Calculated properties

ordered PbS0.25Se0.25Te0.5 in Imma, Imma site ordering, fraction of unlike pairs = 46%; PET-OMat-S (machine-learned potential); volume: 31.9 Å³/atom
Ru2 W1 Zn1 in Fm-3m; MACE-MPA-0 (machine-learned potential); arithmetic mean of the Voigt and Reuss shear moduli: 106.5 GPa; Hill-averaged Young's modulus: 286.1 GPa; single-crystal elastic constant C11: 396.4 GPa; single-crystal elastic constant C12: 258.0 GPa; single-crystal elastic constant C44: 142.2 GPa; VRH Poisson's ratio: 0.343
In1 S1 Sc2 in P63/mmc; LDA; volume: 19.7 Å³/atom
YAlO3 (yttrium monoaluminate) in R-3c; MACE-MPA-0 (machine-learned potential); bulk modulus K: 193 GPa [expt.: YAlO3 (Pnma): bulk modulus = 204 GPa (room-temperature measured value quoted from Poirier)]
Co3 Mn1 Ni2 Pd2 in P-4m2; PBEsol; volume: 11.9 Å³/atom
Ta4WMo3 in C2/m; MACE-MPA-0 (machine-learned potential); arithmetic mean of the Voigt and Reuss shear moduli: 81.39 GPa; Hill-averaged Young's modulus: 222.4 GPa; frequency of the highest optical mode at Γ in the computed cell: 215.1 cm^-1; ΔE vs. Pmmm order: 0.661 meV per atom; VRH Poisson's ratio: 0.366; vL (polycrystal): 5.129 km/s
Cd1 Ga2 Ni6 in C2/m; PBEsol; lowest optical-branch frequency at the BZ center (negative for an imaginary mode): -65.30 cm^-1
ordered Ba0.5Sr0.5RhO3 in P3m1; PBEsol+DMFT; maximum PM-phase persistent d-shell moment: 0.298 μB; largest instantaneous d-shell magnetic moment: 1.381 μB; effective mass enhancement: 1.218
Pd3Hf in Pm-3m; PBEsol; density of states N(E) averaged over approximately EF ± 0.2 eV: 0.236 states/eV per atom; mean carrier speed at the Fermi energy: 3.095 10⁵ m/s; arithmetic mean of the Voigt and Reuss shear moduli: 97.83 GPa; Hill-averaged Young's modulus: 253.5 GPa; single-crystal elastic constant C11: 310.1 GPa; single-crystal elastic constant C12: 155.0 GPa
Li1 Rh1 Sb1 Y1 in F-43m; HSE06; calculated Eg^dir: 1.337 eV; directional harmonic mean hole mass ⟨1/mh*⟩⁻¹: 0.240 m0
MnVO4 in Pmc21; r²SCAN+rVV10; magnetic moment per atom: 0.67 μB per atom
AuS2Cl in C2221, -0.5% uniaxial strain along [100]; rev-vdW-DF2; effective mass of electrons: 0.42 m0
Pb2 S4 Sn1 Zn1 in C2/m; PET-OMat-S (machine-learned potential) (remark: doubtful: it relaxed to a cell whose proportions differ from the given one's by over 8%; without LO-TO splitting); highest phonon wavenumber at q = 0 (without LO–TO splitting): 378 cm^-1
Al4 Pb1 Pt1 in P4/mmm; r²SCAN; ΔHf: -0.33 eV per atom
SrLiSeF in P4/nmm; PBEsol; effective mass of electrons: 0.47 m0
Bi2 Hg1 O4 in C2/m; MACE-MPA-0 (machine-learned potential); lowest optical-branch frequency at the BZ center (negative for an imaginary mode): 42.87 cm^-1
Co1 Cu4 In3 Ni4 in P3m1, pressurized to 3 GPa; SCAN+rVV10; magnetic moment per atom: 0.21 μB per atom
As1 B2 Bi1 in R3m, +1% axial strain in the [11-20] direction; r²SCAN; lattice parameter along the a axis: 3.643 Å; c lattice constant: 35.71 Å; theoretical density: 7.373 g cm⁻³; average distance from each atom to its closest neighbor: 2.158 Å; distance from bismuth to the closest atom in its first coordination shell: 2.278 Å; longest Bi–X distance (X = first-shell neighbor): 2.395 Å
CuHfN2 in I41/amd; TM (remark: doubtful: it includes the strain energy of another functional's geometry); ΔHf: -0.75 eV per atom
Mg2PbSe2Te in Cmc21, on the lattice of Mg2CdSe2Te; PBE0; calculated Eg^dir: 3.372 eV
Bi1 K2 Na1 in P63/mmc; PET-MAD-S 1.6 (machine-learned potential); volume: 39.8 Å³/atom
CuAl8 in I4/mmm, on the lattice of NbAl8; r²SCAN; average distance from each atom to its closest neighbor: 2.768 Å; avg. NN distance at the Cu site (12 neighbors): 2.795 Å
Mg2GeO4 (magnesium orthogermanate) in Fd-3m, pressurized to 7.5 GPa; MACE-MPA-0+D3(BJ) (machine-learned potential); volume: 9.8 Å³/atom [expt.: Mg2GeO4 (Fd-3m) at ambient pressure: volume = 10.01 Å³/atom (diffraction)]
ordered Mg0.6Zn0.4Se0.4Te0.6 in Imm2; r²SCAN; volume: 28.8 Å³/atom
Nb2BiO6 in C2/m; PBEsol; density of states N(E) averaged over approximately EF ± 0.2 eV: 0.436 states/eV per atom; arithmetic mean of the Voigt and Reuss shear moduli: 38.69 GPa; Hill-averaged Young's modulus: 104.9 GPa; VRH Poisson's ratio: 0.355; vL (polycrystal): 5.184 km/s; S-wave velocity of the polycrystalline material: 2.458 km/s
Pb2Sn2Se3Te in P4mm; PET-OMAD-S (machine-learned potential) (remark: without LO-TO splitting); highest phonon wavenumber at q = 0 (without LO–TO splitting): 135 cm^-1
O6 Sn1 Sr2 Zr1 in C2/m; rigid-ion Morse (force field); arithmetic mean of the Voigt and Reuss shear moduli: 76.45 GPa; Hill-averaged Young's modulus: 197.2 GPa; VRH Poisson's ratio: 0.289; vL (polycrystal): 6.662 km/s; S-wave velocity of the polycrystalline material: 3.626 km/s; elastic Debye temperature θD: 502.8 K
ordered Sn0.45Ge0.15Si0.4 in C2, -1% axial strain in the [001] direction; HSE06; calculated bandgap: 0.44 eV
ordered Ba0.5Sr0.5InAlTe4 in P422; PBEsol; bulk modulus K: 24 GPa
Co2 La1 in Fd-3m, spin-unpolarized; LDA; density of states N(E) averaged over approximately EF ± 0.2 eV: 1.414 states/eV per atom
RbNa5As2 in P3m1; r²SCAN; ΔHf: -0.51 eV per atom
Ba1 Ir1 O6 Pt1 in P312; r²SCAN; volume: 15.4 Å³/atom